Ag₂TeS₃ in P6₃cm by HSE -> computed least direct gap 1.90 eV
Na₂Nb₄O₇(SeO₃)₄ in P-1 by r²SCAN+rVV10 -> density 4.20 g/cm³, energy above competing phases -8 meV/atom, cohesive energy 5.28 eV/atom
K₂NiVBr₆ in P2₁/c by r²SCAN+U -> largest atomic moment 2.66 μB, magnetisation 0.21 T, lead of parallel spins over the best other order 2 meV per magnetic atom
ZrNb₂Fe₃C in I4₁/amd by r²SCAN -> magnetic moment 0.83 μB/atom
Rb₂Bi₂(SeO₃)₃F₂ in Cm by r²SCAN+rVV10 -> shear modulus 21 GPa, Young's modulus 55 GPa
Li₂PbGeS₄ in I-42m by HSE -> magnetic moment 0.00 μB/atom
Ca₃Si₂B₁₂ in Cmmm by r²SCAN -> volume 11.7 Å³/atom
Th₂AlAs in Pmmn, spin-restricted by r²SCAN -> density 8.64 g/cm³, cohesive energy 5.55 eV/atom, states at Fermi level 0.62 per eV per atom
CsLiZn₂Br₆ in I4/mcm by r²SCAN -> electronic permittivity by r2SCAN 2.77
Cs₃Co₂O₅ in P2₁ by r²SCAN+U -> magnetic moment 0.00 μB/atom
Pb₆Te₅I₂ in P-1 by r²SCAN+rVV10 -> density 7.36 g/cm³, energy above competing phases 31 meV/atom, cohesive energy 3.13 eV/atom
Li₂IrSi₃ in P6₃/mmc by r²SCAN -> density of Si p states at the Fermi level 0.145 per eV per atom of any kind
K₉Pb in P-1 by r²SCAN -> density 1.35 g/cm³, energy above competing phases 19 meV/atom, cohesive energy 1.10 eV/atom, states at Fermi level 0.68 per eV per atom
RbSr₂Br₄Cl in I4/mcm by r²SCAN+rVV10 -> density 4.12 g/cm³, energy above competing phases 30 meV/atom, cohesive energy 3.90 eV/atom
Li₂Fe₄GeAs₃ in P4mm by r²SCAN -> magnetic moment 0.00 μB/atom
SrB₂O₄ in Pbcn by GW (G₀W₀@r²SCAN) -> computed band gap 8.24 eV
berlinite (AlPO₄) in P3₁21 by r²SCAN -> magnetic moment 0.00 μB/atom
FePd₂Cu₂Be₅ in P4/mmm by r²SCAN -> magnetic moment 0.00 μB/atom
CsI in Fm-3m by HSE -> computed band gap 4.86 eV [experiment: CsI (Pm-3m): band gap 6.2 eV]
Mn₃Fe₅Co₈ in P4/mmm by r²SCAN -> density 8.24 g/cm³, energy above competing phases 0 meV/atom, cohesive energy 4.65 eV/atom, states at Fermi level 0.20 per eV per atom
RbU₂O₆ in Cmcm by HSE -> computed least direct gap 2.93 eV
Li₃BiHgS₄ in Cm by r²SCAN+rVV10 -> volume 21.4 Å³/atom
Na₂SnS₃ in Cc by r²SCAN -> volume 25.1 Å³/atom
Pb2(SO4)(S2O3) in Cm by GGA-PBE -> magnetic moment 0.00 μB/atom
Mn₂CuGa in P4/nmm by r²SCAN+rVV10 -> largest atomic moment 3.67 μB, magnetisation 0.02 T, size of the spin polarisation at Fermi level 1 %, lead of parallel spins over the best other order -96 meV per magnetic atom
NdSF in P4/nmm by r²SCAN -> density 6.00 g/cm³, energy above competing phases -55 meV/atom [experiment: density 6.23 g/cm³ (tetragonal PbFCl type, X-ray density)]
Li₂TiN₂ in P-3m1 by r²SCAN -> volume 8.7 Å³/atom
TlBiP2S6 in P21 by r²SCAN -> magnetic moment 0.00 μB/atom
Rb₂Au₃ in Immm by GGA-PBE -> magnetic moment 0.00 μB/atom
Cs2CrSnCl6 in I4/mmm by r²SCAN+rVV10 (remark: the magnetic order is undecided) -> largest atomic moment 3.44 μB, magnetisation 0.16 T, size of the spin polarisation at Fermi level 100 %, lead of parallel spins over the best other order 2 meV per magnetic atom
LuBiTa₂O₈ in I-4 by r²SCAN -> volume 12.6 Å³/atom
Na₂NiRhO₆ in R3 by r²SCAN+U -> magnetic moment 0.00 μB/atom